PET-OMat-S (machine-learned potential) gives Pb<sub>3</sub>CdSeTe<sub>3</sub> (P4/mmm) a lowest optical phonon at the zone centre (negative if imaginary) of -78.00 cm⁻¹.
DFT (LDA) gives NiPtFeMn (Cmmm) (at 1.5 GPa) a spin polarisation near the Fermi level of -3.52 % and a largest spin moment on one atom of 2.360 μB.
optB88-vdW predicts that BaSrZr2Te6 (P-6m2) has a formation energy of -1.2 eV/atom.
HSE06@PBE predicts that NaSr2O6Cl (Fm-3m) has a theoretical smallest direct gap of 3.174 eV.
DFT-PBE predicts that Zn<sub>2</sub>Fe<sub>6</sub>BN (P4/mmm) has a magnetic moment of 0.9 μB/atom.
In the lab, unstrained CaF2 (Fm-3m) shows a smallest direct gap of 12.1 eV (far-UV reflectance). DFT-PBEsol predicts that CaF2 (Fm-3m) (-2.4% biaxial strain in the (001) plane) has a theoretical smallest direct gap of 7.578 eV.
PET-MAD-S 1.6 (machine-learned potential) gives CoP<sub>3</sub> (Im-3) ((111) in-plane biaxial strain of +0.75%) an energy relative to the unstrained cell of 1.349 meV/atom and a mean in-plane stress, positive in tension of 2.037 GPa.
PET-OMat-S (machine-learned potential) gives Sn<sub>5</sub>SSe<sub>2</sub>Te<sub>2</sub> (Cm) a bulk modulus of 30 GPa.